optB86b-vdW run on Nb-Mo-Ru compound Nb4Mo3Ru (Pmmm) (remark: doubtful: it includes the strain energy of another functional's geometry) finished: E_form = -0.19 eV/atom
DFT (LDA) run on β-CuPd finished: E_form = -0.11 eV/atom; vs expt.: formation enthalpy -25.3 kJ/mol
hybrid DFT (HSE06) run on HfTiTe6 (Pm) (remark: doubtful: it includes the strain energy of another functional's geometry) finished: E_form = -0.63 eV/atom
DFT (r2SCAN) run on RaZrO3 (radium zirconium oxide) (Pm-3m) (remark: doubtful: two programs disagree under PBEsol) finished: E_form = -3.52 eV/atom